DFT results

strontium lead oxide Sr3PbO4 (Pm-3m); HSE06; mean atomic volume: 17.2 Å³/atom
hafnium tin selenide HfSn4Se10 (P-3m1); r2SCAN; m_h* (harmonic average over directions): 0.309 mₑ
C3IN (P21/m), fixed C3BrN cell; DSH; calculated minimum direct band gap: 5.204 eV
Cd3Zn3S2Se4 (Cm); HSE06; calculated bandgap: 2.04 eV
Ti-Nb-Co-Ni compound Ti2NbCo6Ni3 (R3m), +0.5% biaxial strain parallel to (11-20); HSE06; strain-induced change in total energy: 0.805 meV atom⁻¹; mean in-plane stress σ_∥ (positive = tensile): 2.243 GPa
Ta-Zn compound Ta2Zn (Fmmm); PBEsol; mean atomic volume: 16.5 Å³/atom
yttrium lutetium oxide YLuO3 (Pnma), +3% (100) biaxial strain, out-of-plane dimension fixed; PBEsol; strain-induced change in total energy: 22.85 meV atom⁻¹; mean in-plane stress σ_∥ (positive = tensile): 9.002 GPa
Sr2CuCrO3S (Pmmn), ↑↑ spin arrangement; WC+U; largest local magnetic moment (spin contribution): 2.523 μB
Ni-Au-In compound Ni7AuIn4 (P-6m2); PBEsol; electronic DOS in a window of about ±0.4 eV centered on the Fermi energy: 0.737 states/eV per atom
VNi6Ge6 (P6/mmm), on the lattice of HfNi6Ge6; MACE-MPA-0 (machine-learned potential); G_Hill: 49.26 GPa; polycrystalline Young's modulus (Hill): 129.7 GPa; second-order elastic constant C11: 171.9 GPa; second-order elastic constant C12: 78.91 GPa; second-order elastic constant C13: 78.89 GPa; second-order elastic constant C33: 263.1 GPa
bismuth oxide BiO2 (C2/c), +2% biaxial strain parallel to (001); PBEsol; calculated bandgap: 0.97 eV [expt.: unstrained BiO2 (C2/c): optical gap 2.0 eV (at an unstated temperature)]
Li2InAsI6 (R-3); MACE-MPA-0 (machine-learned potential); second-order elastic constant C44: 5.64 GPa; Poisson's ratio (Voigt–Reuss–Hill average): 0.255; polycrystalline longitudinal elastic wave velocity v_l: 2.203 km/s; transverse sound velocity v_t of the polycrystalline aggregate: 1.264 km/s; Debye temperature Θ_D from the average sound velocity: 123.8 K
U-Ir compound UIr (P21/c), uniaxial strain ∥ [010]: +4.5%; LDA; net magnetic moment μ: 0.52 μB per atom [expt.: unstrained UIr (P21/c): saturation moment per atom 0.25 μB (2 K, magnetisation along the easy axis)]
Sr2P2O5 (Immm); r²SCANh; calculated minimum direct band gap: 1.365 eV
Mo-Co-Cu compound Mo3Co2Cu3 (P-62m); BLYP; electronic DOS in a window of about ±0.2 eV centered on the Fermi energy: 1.043 states/eV per atom
Ba2SnO2Te2 (P21/m); PBEsol; mean atomic volume: 31.7 Å³/atom
Zr-Cr-Mn-Co compound Zr2CrMnCo2 (Cmcm), +3% (100) biaxial strain, out-of-plane dimension fixed; r2SCAN (remark: doubtful: it relaxed to a cell whose proportions differ from the given one's by over 8%); calculated bandgap: 0.00 eV
rubidium iron fluoride Rb2FeF5 (P4/mmm); PBEsol; mean atomic volume: 18.9 Å³/atom [expt.: Rb2FeF5 (Pnma): volume 16.48 Å³/atom (diffraction)]
Mn5Fe4Pd (P4/mmm); PBEsol; net magnetic moment μ: 1.68 μB per atom
CdTiWO6 (P-31c); r2SCAN; mean atomic volume: 12.2 Å³/atom
Cr2Rh3 (I4/mmm), +4.5% shear strain between [110] and [001]; LDA; calculated bandgap: 0.00 eV
CsIrF6 (R-3m), +0.75% uniaxial strain along [0001]; PBEsol; calculated bandgap: 0.00 eV
Ba3Te2O9 (R-3m); HSE06; E_f: -1.98 eV atom⁻¹
Cd3Hg2Se5 (Imm2); r2SCAN; mean atomic volume: 29.2 Å³/atom
Ti-Mn-Pd compound Ti3MnPd4 (P4/mmm); PBEsol; mean atomic volume: 14.4 Å³/atom
Zr4Pt2NiPd (Pm); r2SCAN; mean atomic volume: 18.5 Å³/atom
cesium scandium iodide Cs2ScI5 (P4/mmm), uniaxial strain ∥ [001]: +0.75%; r2SCAN; calculated minimum direct band gap: 2.268 eV
C6F8O4 (P-1), external pressure of 4.5 GPa; r²SCAN+D3(BJ) (remark: without LO-TO splitting); highest Γ-point phonon frequency: 1829 cm⁻¹
rhombohedral V2O3, uniaxial strain ∥ [11-20]: +1%; PBEsol; net magnetic moment μ: 0.43 μB per atom
C16H4F6P2Se2 (P-1), external pressure of 1.5 GPa; LDA; calculated minimum direct band gap: 1.468 eV
InAl3BP5 (R3m); PET-MAD-S 1.6 (machine-learned potential); mean atomic volume: 19.8 Å³/atom
CrPt6Al (P4/mmm); OFR2 (remark: doubtful: it includes the strain energy of another functional's geometry); E_f: -0.47 eV atom⁻¹